DFT results

A 2D sheet of tetragonal BiOBr (P4/nmm) (1L) was studied in HSE06@PBE, where its E$_{vac}$ − E$_{VBM}$ equals 7.89 eV. Experimentally, BiOBr (P4/nmm) has an ionisation energy of 5.94 eV (as-prepared powder, UPS).
2H-TaS$_{2}$ was studied in vdW-DF-C09, where its cell volume per atom equals 18.4 Å3/atom. Experimentally, it has a volume of 19.18 Å³/atom (diffraction).
zinc-blende AlP was studied in PBE+D3, where its calculated largest gap near E$_{F}$ equals 1.602 eV and its calculated energy gap between occupied and unoccupied states equals 1.602 eV. In experiments on it, the band gap is 2.5 eV.
Al1 Ga2 O6 Sc1 (R3) was studied in PBE, where its calculated band gap equals 3.78 eV.
The (11-20) surface of Zn3S2Se (P3m1) (5.8 Å film) was studied in PBE+D3, where its E$_{vac}$ − E$_{VBM}$ equals 5.76 eV.
Within PBEsol, a sheet of In2TeSe is found to have a calculated largest gap near E$_{F}$ of 1.144 eV and a calculated energy gap between occupied and unoccupied states of 1.144 eV.
A neutral H interstitial in Mg2GaAl3O8 (C2/m) (28-atom cell, from the pure elements) was studied in PBE, where its E$_{form}$ equals 3.16 eV.
Within r²SCAN+D3(BJ), Mo1 S1 Se1 (Cm) is found to have a cell volume per atom of 19.2 Å3/atom.
The (110) surface of Na2PtH6 (Fm-3m) (5.1 Å film) was studied in PBEsol, where its surface energy equals 0.27 J/m^2.
Mg3 O5 Zn2 (Immm) was studied in SevenNet-0+D3(BJ) (machine-learned potential), where its cell volume per atom equals 9.6 Å3/atom.
Within PBEsol, the Hf1 Si4 Ti1(110) surface (F222) (6.4 Å slab) is found to have a density of states within about 0.2 eV of the Fermi energy of 0.466 states/eV per atom.
Within r2SCAN, a neutral germanium-on-silicon antisite defect in Ge3 Ir4 Si1 (R3) (32-site supercell) is found to have a mean outward displacement of first-shell atoms from the defect site of 0.030 Å and a maximum change in position of a host atom of 0.072 Å.